DFT results

At the PET-OMat-S (machine-learned potential) level, Ba substituting for Sr in cubic SrSi₂ (on 1 of 16 sublattice sites) shows a substitution energy E_sub of 0.16 eV. At the GGA-PBE level, the (100) surface of AuPS4 (I-4) (13.1 Å film) shows a VBM depth below vacuum of 5.80 eV. According to GGA-PBEsol, the (110) face of CsCl-type MoTa (13.6-Å-thick slab) has a specific surface energy of 2.95 J m-2. At the MACE-MPA-0 (machine-learned potential) level, a neutral O monovacancy (3-fold site) in TiHf₃O₈ (I4̄2m, #121) (24-atom host supercell, chemical potentials taken from the elemental phases) shows a formation energy E_f of 5.21 eV. At the GGA-PBEsol level, Al₂Sc₅N₇ (C2/m, #12) shows a computed widest DOS gap near the Fermi level EF of 0.258 eV and a computed highest occupied to lowest unoccupied eigenvalue gap of 0.258 eV. At the GGA-PBEsol level, a neutral N monovacancy (site 1 of 4) in Sn₃N₄ (P31c, #159) (calculated in a cell of 28 atoms) shows a mean outward relaxation of the nearest neighbours around the defect of -0.095 angstrom and a displacement d_max of the most displaced host atom of 0.165 angstrom. At the GGA-PBE level, the (112̄0) face of Al₂PSb (R3m, #160) (8.3-Å-thick slab) shows a specific surface energy of 0.53 J m-2. At the MS2 level, a sheet of 1T-HfS2 (P-3m1) (2 layers) shows a computed band-gap energy of 1.38 eV. When bulk HfS2 (P-3m1) is measured, the band gap is 1.9 eV. According to LAK, a 2D slab of orthorhombic SiP (2-layer) has a computed Eg^dir of 2.111 eV. As measured, bulk SiP (Cmc21) has a band gap of 1.71 eV. At the GGA-PBEsol level, WHfO₅ (Pm, #6) shows a formation enthalpy of -2.65 eV/atom. At the PBE0 level, C (Fmmm) shows a computed widest DOS gap near the Fermi level EF of 0.605 eV and a computed highest occupied to lowest unoccupied eigenvalue gap of 0.605 eV. Measurements on C (diamond, Fd-3m) find a band gap of 5.45 eV (undoped). According to r2SCAN meta-GGA, AlGaP₂ (P3m1, #156) has a lattice parameter a of 3.855 angstrom, a cell parameter along the c axis of 6.349 angstrom, a density of 3.224 g/cc, a ⟨dNN⟩ of 2.364 angstrom and a shortest interatomic distance of 2.363 angstrom. According to revTPSS, Pb6TeS2Se3 (Cm) has an atomic volume of 29.2 Å3/atom. According to r²SCAN+D3(BJ), S substituting for Se (site 1 of 4) in MoW₂NbSe₈ (Pmm2, #25) (on 1 of 16 sublattice sites) has an electronic DOS in a window of about ±0.4 eV centered on the Fermi energy of 0.258 states/eV per atom. According to DFT-LDA, the (100) face of MoNbAs₂ (Imm2, #44) (8.3-Å-thick slab) has a specific surface energy of 2.33 J m-2. According to MACE-MPA-0 (machine-learned potential), the (10-10) surface of CrTaC2 (R-3m) (5.3 Å film) has a specific surface energy of 2.62 J m-2.